ZrTaCN in P4/mmm, +0.8% uniaxial strain along [001] | r²SCAN | average transverse strain: -0.116 %
Sc₃RuIr₂P₃ in Amm2 | GGA-PBEsol | mean atomic volume: 15 Å3/atom
SnSiGe₂ in P4̄m2, -1% uniaxial deformation along [100] | GGA-PBE (remark: without LO-TO splitting) | top zone-centre optical mode: 354 cm^-1
In₂PSb in P3m1 | GGA-PBEsol | lowest optical phonon frequency at Γ (imaginary shown as negative): 32.54 cm^-1
MgLa₂CrO₆ in R3̄ | PBE+U | magnetic moment per atom: 0.2 μB/atom
Ta₂MoRu₃Si₃ in Amm2 | rev-vdW-DF2 | formation energy per atom: -0.5 eV per atom
IrCo2Ni in P3m1 | PET-OMat-S (machine-learned potential) | formation energy per atom: 0.0 eV per atom
Pb₂SbBr in P3m1 | r²SCAN | formation energy per atom: -0.4 eV per atom
TiTa in Cmmm, (010) plane strained biaxially by +1% | DFT-LDA | density of states at the Fermi energy: 1.863 states/eV per atom | avg. Fermi velocity vF: 3.417 10⁵ m/s
PtSn₄ in Ccce | GGA-PBEsol | a-axis lattice constant: 6.425 Å | b-axis lattice constant: 11.37 Å | length of lattice vector c: 6.420 Å | crystallographic density Dx: 9.492 g cm⁻³ | average nearest-neighbor distance: 2.787 Å | distance from tin to the closest atom in its first coordination shell: 2.787 Å; vs experiment: a = 6.419 Å (298 K, Bond X-ray diffractometry, on the paper's own axes)
SnSi4C5 in R3m | GFN1-xTB (tight binding) | elastic tensor component C13: 81.38 GPa | elastic tensor component C33: 421.2 GPa | elastic tensor component C44: 93.30 GPa
TiSiO4 in P-3m1 | GGA-PBE | formation energy per atom: -2.8 eV per atom
CSi₃ in P2₁/m | DFT-LDA | D(E) averaged from about 0.4 eV below to about 0.4 eV above EF: 0.184 states/eV per atom
Pb₂HfTiO₆ in Fm3̄m | r²SCAN | directional harmonic mean hole mass ⟨1/mh*⟩⁻¹: 0.474 m₀
AgCuAl in P3m1, strained +4.5% in shear between [11̄00] and [112̄0] | EAM (force field) | total energy per atom referenced to zero strain: 4.136 meV atom⁻¹ | shear stress σs: 1.889 GPa
ZrPtS4 in P2/m, +1.6% biaxial strain in the (100) plane, other dimensions held | PBE+D3(BJ)-ATM | calculated VBM–CBM gap: 0.6 eV
SnPtS₂Se₂, ultrathin sheet, εyy = +2%, other strain components zero, y in-plane and ⊥ shortest lattice vector | DFT-LDA (remark: doubtful) | electron affinity: 4.8 eV
zincblende zinc telluride, (001) plane strained biaxially by -1% | r2SCAN+D3(BJ) | calculated lowest direct band-gap energy E_dir: 1.902 eV; vs experiment: unstrained ZnTe (cubic, F-43m): band gap = 2.26 eV (300 K)
TiPtAl2 in Pmn21 | GGA-PBEsol | D(E) averaged from about 0.2 eV below to about 0.2 eV above EF: 0.672 states/eV per atom
In₃AlSb₃As in R3m | PET-MAD-S 1.6 (machine-learned potential) | VRH shear modulus G: 22.23 GPa | Hill-averaged Young's modulus: 57.75 GPa | elastic tensor component C11: 82.55 GPa | elastic tensor component C12: 33.70 GPa | elastic tensor component C13: 27.84 GPa | elastic tensor component C33: 87.07 GPa
silver nickelate in Cmcm | r²SCAN | D(E) averaged from about 0.4 eV below to about 0.4 eV above EF: 0.443 states/eV per atom | largest local magnetic moment (spin contribution): 0.978 μB; vs experiment: AgNiO2 (2H hexagonal, charge-ordered sqrt3 x sqrt3 cell, P6322): ordered moment = 1.522 μB (for Ni, 4 K, neutron powder diffraction)
PtNiGeSi in Pmn21 | GGA-PBEsol | mean atomic volume: 14 Å3/atom
tetragonal sodium niobate in P4/mbm, (100) plane strained biaxially by +1% | HSE06@PBE | calculated VBM–CBM gap: 3.5 eV; vs experiment: unstrained NaNbO3 (Pbcm): band gap = 3.4 eV (approximate typical value)
hafnium silicate in C2/c | GGA-PBEsol | directional harmonic mean hole mass ⟨1/mh*⟩⁻¹: 2.071 m₀